{"formula": "ordered Zr0.5Ti0.5VN2", "sg": "P2/m, No. 10", "xc": "MACE-MPA-0 (machine-learned potential)", "volume [Å³/atom]": 10}
{"formula": "ordered GeS1.5Se0.5", "case": "atomically thin sheet", "xc": "HSE06@PBE", "remark": "doubtful", "ionization potential [eV]": 6.3}
{"formula": "ZrWTe8", "sg": "P422", "case": "+0.8% uniaxial strain along [110]", "xc": "PBEsol", "mean transverse strain [%]": -0.175}
{"formula": "ZrS3", "sg": "P2_1/m, No. 11", "xc": "r2SCAN+D3(BJ)", "remark": "doubtful", "volume [Å³/atom]": 21}
{"formula": "ordered Ta0.5Nb0.5SSe", "case": "atomically thin sheet, -0.8% biaxial strain in its plane", "xc": "AM05", "density of states within about 0.2 eV of the Fermi level [states/eV per atom]": 0.524, "energy relative to the unstrained cell [meV/atom]": 1.590, "mean in-plane stress, positive in tension [N/m]": -0.873}
{"formula": "MoZrCN", "sg": "R3m, No. 160", "xc": "PBE", "density of states within about 0.2 eV of the Fermi level [states/eV per atom]": 0.391, "mean Fermi velocity [10⁵ m/s]": 4.826}
{"formula": "ordered K0.5Na0.5HTe", "sg": "Pm, No. 6", "case": "+1.2% uniaxial strain along [010]", "xc": "PET-MAD-S 1.6 (machine-learned potential)", "energy relative to the unstrained cell [meV/atom]": 0.129, "uniaxial stress, positive in tension [GPa]": 0.142}
{"formula": "Zr2SnBaO6", "sg": "P4/mmm, No. 123", "case": "at 8 GPa", "xc": "HSE06@PBE", "computed smallest direct gap [eV]": 4.263}
{"formula": "Co2Si", "sg": "Fm-3m", "case": "no spin", "xc": "PBE", "lattice constant a [Å]": 5.270, "density [g/cm³]": 6.625, "mean distance to the nearest neighbour [Å]": 2.282, "experimental value": "Co2Si (Pnma): density = 7.46 g/cm³ (X-ray)"}
{"formula": "Pt2MoY", "sg": "Amm2, No. 38", "xc": "SevenNet-0 (machine-learned potential)", "remark": "doubtful: it relaxed to a cell whose proportions differ from the given one's by over 8%", "volume [Å³/atom]": 19}
{"formula": "cubic HfSrO3", "sg": "Pm-3m, No. 221", "case": "at 3 GPa", "xc": "HSE06", "computed band gap [eV]": 5.3, "experimental value": "HfSrO3 (cubic perovskite, Pm-3m) at ambient pressure: band gap = 6.1 eV"}
{"formula": "ordered In0.2Ga0.4Al0.4P", "sg": "Cm, No. 8", "case": "on the lattice of InGa2Al2As5", "xc": "r2SCAN", "electron effective mass [m_e]": 0.12}
{"formula": "m-HfO2", "xc": "PBE0@PBE", "computed smallest direct gap [eV]": 6.706, "experimental value": "smallest direct gap = 5.61 eV (monoclinic, powder, 300 K, diffuse reflectance)"}
{"formula": "AlNi2W", "sg": "Fm-3m, No. 225", "xc": "AM05", "density of states within about 0.2 eV of the Fermi level [states/eV per atom]": 0.651}
{"formula": "HfZrO4", "sg": "P-4m2", "case": "-0.5% uniaxial strain along [001]", "xc": "LDA", "volume [Å³/atom]": 11}
{"formula": "theta-Ga2Cu", "case": "+1.5% biaxial strain in the (001) plane", "xc": "r2SCAN", "remark": "doubtful", "energy relative to the unstrained cell [meV/atom]": 2.122}
{"formula": "HfSiO4", "sg": "Cmmm, No. 65", "case": "-1.5% uniaxial strain along [001]", "xc": "PET-OMat-S (machine-learned potential)", "lowest optical phonon at the zone centre (negative if imaginary) [cm⁻¹]": 147.3}
{"formula": "Ge2Sb4Se3Te5", "sg": "R3m", "xc": "LDA", "remark": "doubtful: it includes the strain energy of another functional's geometry", "formation energy [eV/atom]": -0.1}
{"formula": "MnNiTi2O6", "sg": "R3", "xc": "PBE+U", "volume [Å³/atom]": 11}
{"formula": "AgTe", "sg": "P6_3/mmc, No. 194", "xc": "PBE", "density [g/cm³]": 7.680, "mean distance to the nearest neighbour [Å]": 2.945, "lattice constant a [Å]": 4.490, "lattice constant c [Å]": 5.832, "shortest distance from Ag to another atom [Å]": 2.916, "experimental value": "AgTe (empressite, Pnma): density = 7.61 g/cm³"}
{"formula": "AlGaNP", "sg": "P3m1, No. 156", "case": "-1.2% uniaxial strain along [11-20]", "xc": "PBEsol", "mean transverse strain [%]": 0.380}
{"formula": "calcite-type ScBO3", "xc": "CHGNet 0.3.0 (machine-learned potential)", "volume [Å³/atom]": 10, "experimental value": "volume = 9.93 Å³/atom (diffraction)"}
{"formula": "AlGa5P6", "sg": "P3m1, No. 156", "xc": "PBEsol", "lattice constant a [Å]": 3.849, "lattice constant c [Å]": 18.86, "density [g/cm³]": 3.854, "mean distance to the nearest neighbour [Å]": 2.356}
{"formula": "FeSr2O2I2", "case": "atomically thin sheet", "xc": "PBEsol", "magnetic moment [μB/atom]": 0.5}
{"formula": "HgZnS2", "sg": "P3m1", "case": "+1.5% uniaxial strain along [11-20]", "xc": "HSE06@PBE", "computed band gap [eV]": 1.4}
{"formula": "GeSe", "case": "atomically thin sheet", "xc": "PW91", "ionization potential [eV]": 4.8}
{"formula": "Ag2PdSn", "sg": "P3m1", "case": "on the lattice of Ag2CuSn", "xc": "PBE+rVV10L", "remark": "doubtful", "mean Fermi velocity [10⁵ m/s]": 8.003}
{"formula": "TiHfPbCaO6", "sg": "P-42_1m, No. 113", "xc": "MACE-MPA-0 (machine-learned potential)", "highest zone-centre vibration of the computed cell [cm⁻¹]": 794.8, "energy relative to the I-4 order [meV/atom]": 0.274}
{"formula": "V2TiC3", "sg": "P-3m1", "case": "on the lattice of Ta2TiC3", "xc": "PBE", "density of states within about 0.2 eV of the Fermi level [states/eV per atom]": 0.516}
{"formula": "MoSnS4", "sg": "P-6m2, No. 187", "xc": "HSE06@PBE", "computed band gap [eV]": 0.5}
{"formula": "PbTiO3", "case": "sheet", "xc": "LDA", "remark": "doubtful", "hole mass (harmonic mean over directions) [m_e]": 1.898}
{"formula": "PdK2F4", "sg": "I4/mmm, No. 139", "xc": "LDA", "density of states within about 0.2 eV of the Fermi level [states/eV per atom]": 0.247}